Calculations on tetragonal Ta₄MoWCo₂ (P4/mmm) (under biaxial strain of +2.25% in the (110) plane, other dimensions fixed) with EAM (force field) yield an energy relative to the unstrained cell of 17.30 meV/atom and a mean in-plane stress, positive in tension of 7.557 GPa.
With vdW-DF-cx, we obtain for orthorhombic MnSnO₂Br₂ (Pmm2) an energy of formation of -1.30 eV/atom.
With DFT (PBEsol), we obtain for Ag4Cu3Al (Pmm2) (+2% biaxial strain in the (100) plane) a volume of 14.8 Å³/atom.
With AM05, we obtain for orthorhombic NaLaTi₂O₆ (Amm2) (shear strain of +3.6% between the [010] and [001] directions) a mean electron mass of 0.80 m_e.
Calculations on tetragonal Zr₂Ag (I4/mmm) (+1% uniaxial strain parallel to [100]) with DFT (PBE) yield a lattice constant c of 12.01 Å, a density of 7.455 g/cm³, a mean distance to the nearest neighbour of 3.039 Å, a shortest distance from Ag to its first shell of neighbours of 3.039 Å, a longest distance from Ag to its first shell of neighbours of 3.296 Å and a mean transverse strain of -0.348 %. In experiments on unstrained Zr2Ag (MoSi2 type, I4/mmm), a = 3.246, c = 12.004 Å.
With r²SCAN+rVV10, we obtain for rhombohedral BiSb₃Te₆ (R3m) (remark: doubtful: it includes the strain energy of another functional's geometry) an energy of formation of -0.16 eV/atom.
Calculations on Ti4PdNi3Si4 (Pm) with r2SCAN meta-GGA yield a density of 6.055 g/cm³, a mean distance to the nearest neighbour of 2.403 Å, a lattice constant a of 6.187 Å, a lattice constant b of 3.669 Å, a lattice constant c of 7.084 Å and a β of the conventional cell of 90.47 °.
Calculations on trigonal ordered In₀.₅Sc₀.₅N (P3m1) with DFT (PBE) yield a theoretical band gap of 1.52 eV.
With DFT (PBE), we obtain for YBiV2O8 (I-4m2) a theoretical band gap of 2.64 eV. In the lab, Bi0.5Y0.5VO4 (alloy, I41/amd) shows a band gap of 2.7 eV (diffuse reflectance onset).
Calculations on trigonal Sn₂GePb (P3m1) (-2% uniaxial strain parallel to [0001]) with PET-MAD-S 1.6 (machine-learned potential) yield a volume of 33.4 Å³/atom.
Calculations on monoclinic LuScSi₂O₇ (C2) with DFT (PBE) yield an energy of formation of -3.23 eV/atom.
Calculations on rhombohedral In₂Ga₂AlAs₅ (R3m) (+2% uniaxial deformation along [11̄00], cell otherwise fixed) with DFT (PBE) yield a mean distance to the nearest neighbour of 2.534 Å, a shortest distance from As to its first shell of neighbours of 2.479 Å and a longest distance from As to its first shell of neighbours of 2.682 Å.
Calculations on orthorhombic Ba₃Ti₂SnO₉ (Cmm2) (+2.4% uniaxial strain parallel to [010]) with r2SCAN meta-GGA yield a volume of 13.5 Å³/atom.
Calculations on rhombohedral ordered Ge₀.₃Si₀.₇ (R3m) (+1.6% (010) biaxial strain) with GFN1-xTB (tight binding) yield a volume of 23.1 Å³/atom.
With r2SCAN meta-GGA, we obtain for Hg2STe (P3m1) (-1% biaxial strain in the (0001) plane) a strain normal to the (0001) plane of 0.855 %.
With DFT (PBE), we obtain for rhombohedral FeNiTi₂O₆ (R3) (-1% (0001) biaxial strain) a volume of 10.3 Å³/atom.
With DFT (PBEsol), we obtain for rhombohedral Mg₂InGa₃O₈ (R3̄m) (+1.6% (0001) biaxial strain) a mean electron mass of 0.26 m_e.
Calculations on WCo2Al (Fm-3m) (spins ferromagnetic) with SCAN (remark: doubtful) yield a density of states within about 0.4 eV of the Fermi level of 0.402 states/eV per atom and a spin polarisation near the Fermi level of 76.22 %.
With DFT (PBEsol), we obtain for Hf3WC4 (Pm-3m) (on the lattice of Nb3WC4) a density of states within about 0.2 eV of the Fermi level of 0.277 states/eV per atom.
With vdW-DF-C09, we obtain for Mg3ScAg4 (Im-3m) (remark: doubtful: it includes the strain energy of another functional's geometry) an energy of formation of -0.22 eV/atom.
With DFT (PBEsol), we obtain for monoclinic ordered Ga₁.₅Al₀.₅O₃ (Cm) (under biaxial strain of +3% in the (001) plane, other dimensions fixed) a theoretical band gap of 2.20 eV. As measured, Ga1.5Al0.5O3 (alloy, monoclinic beta, C2/m) has a band gap of 5.15 eV (film, XPS energy loss onset).
Calculations on alpha-LiFeO2-type LiInO₂ (-2% uniaxial strain parallel to [001]) with PET-OMAD-S (machine-learned potential) yield a lowest optical phonon at the zone centre (negative if imaginary) of 126.9 cm⁻¹.
With PBE+rVV10L, we obtain for Pb2TiMnO6 (P4/mmm) a density of states within about 0.2 eV of the Fermi level of 0.123 states/eV per atom, a spin polarisation near the Fermi level of 90.70 % and a largest spin moment on one atom of 2.622 μB.
Calculations on cubic SnS₂O₆ (Pa3̄) with DFT (PBE) yield a theoretical band gap of 2.04 eV.